tetragonal SrTiO$_3$ (P4mm)
functional: GGA-PBEsol
total energy with respect to the Pm-3m structure: -0.16 meV atom⁻¹

rhombohedral Ca$_4$PdO$_6$ (R-3c), (0001) biaxial strain, ε = -2.4%
functional: AM05
calculated smallest valence-to-conduction band gap at the same k-point: 1.793 eV

orthorhombic SnCd$_2$F$_6$ (Cmmm)
functional: r2SCAN+rVV10
calculated band gap E$_g$: 2.44 eV

In2Pd3Ge (R-3m)
functional: SevenNet-0 (machine-learned potential)
lowest ω$_{opt}$(Γ) (< 0 if imaginary): -55.11 1/cm

tetragonal InAlO$_3$ (I4/mcm)
functional: SevenNet-0 (machine-learned potential)
volume per atom: 10.5 A^3/atom

rhombohedral HfSiC$_2$ (R3m)
functional: r2SCAN+rVV10
remark: doubtful: it includes the strain energy of another functional's geometry
formation energy: -0.16 eV atom⁻¹

Cr3Si-type Zr$_3$Hg
functional: SevenNet-0 (machine-learned potential)
formation energy: -0.13 eV atom⁻¹

TiVGe2Si2 (F222), -0.8% uniaxial strain along [100]
functional: GGA-PBE
longest Si bond length in the first coordination shell: 2.819 Å
strain averaged over the two transverse directions: 0.131 %

trigonal In$_2$AlAs$_3$ (P3m1)
functional: MACE-MPA-0 (machine-learned potential)
Voigt–Reuss–Hill shear modulus: 22.98 GPa
Hill-averaged Young's modulus: 60.68 GPa
C$_{11}$: 94.90 GPa
C$_{12}$: 40.76 GPa
C$_{13}$: 32.79 GPa
C$_{33}$: 104.2 GPa

gamma-Si3N4 (Fd-3m)
functional: r²SCAN
volume per atom: 8.3 A^3/atom
lab value: Si3N4 (P63/m): volume 10.40 Å³/atom (295 K, diffraction)

monoclinic Co$_3$PdTe$_4$ (P2/m)
functional: LDA
remark: doubtful
mean density of states in a window of roughly ±0.2 eV centred on E$_F$: 0.953 states/eV per atom

rocksalt BAs
functional: PW91
K$_0$: 125 GPa
lab value: BAs (zinc blende, F-43m): bulk modulus 148 GPa

Bi4Te3SSe2 (Pm), -1% uniaxial strain along [001]
functional: PBE+D3(BJ)
elastic strain energy: 0.313 meV atom⁻¹
uniaxial stress (+ tensile, − compressive): -0.318 GPa

hexagonal WZrSe$_4$ (P-6m2)
functional: optB88-vdW
volume per atom: 23.9 A^3/atom

tetragonal SnC$_3$ (P-4m2), ε_[001] = -0.8%, uniaxial
functional: GGA-PBE
strain averaged over the two transverse directions: 0.219 %

PbSi3C2Ge2 (Cmm2)
functional: SCAN
remark: doubtful: it includes the strain energy of another functional's geometry
formation energy: 0.45 eV atom⁻¹

Ga2PSb (P-4m2), on the lattice of Ga2AsSb
functional: optB88-vdW
C$_{44}$: 40.42 GPa
Poisson's ratio ν$_H$ in the Hill approximation: 0.188
longitudinal sound speed in the polycrystalline material: 4.376 km s⁻¹
polycrystalline transverse sound velocity: 2.712 km s⁻¹
Debye temperature from elastic constants: 295.5 K

orthorhombic W$_2$MoSi$_6$ (C222), under biaxial strain of +1% in the (001) plane, other dimensions fixed
functional: LDA
remark: doubtful: it includes the strain energy of another functional's geometry
elastic strain energy: 9.704 meV atom⁻¹

Zr4CAs4 (I4/mmm), -3.6% biaxial strain in the (001) plane
functional: HSE06
calculated band gap E$_g$: 0.00 eV

rhombohedral InTe (R3m)
functional: LDA
lowest ω$_{opt}$(Γ) (< 0 if imaginary): 34.53 1/cm

monoclinic Sr$_4$TiV$_3$O$_{12}$ (C2/m)
functional: PBE+U
formation energy: -3.07 eV atom⁻¹

cubic AgAl$_3$ (Pm-3m)
functional: r²SCAN
remark: doubtful: it includes the strain energy of another functional's geometry
total energy with respect to the P-1 structure: 58.91 meV atom⁻¹

trigonal AlBNP (P3m1), (0001) biaxial strain, ε = -3%
functional: GGA-PBE
remark: doubtful
low-frequency dielectric constant: 10.0

trigonal MnFe$_2$Co (P3m1)
functional: GGA-PBEsol
mean density of states in a window of roughly ±0.2 eV centred on E$_F$: 1.314 states/eV per atom
Fermi-surface average of v$_F$: 2.671 10⁵ m/s
spin polarisation in the vicinity of the Fermi level: 5.12 %
max. atomic spin moment m$_s$: 1.244 μ_B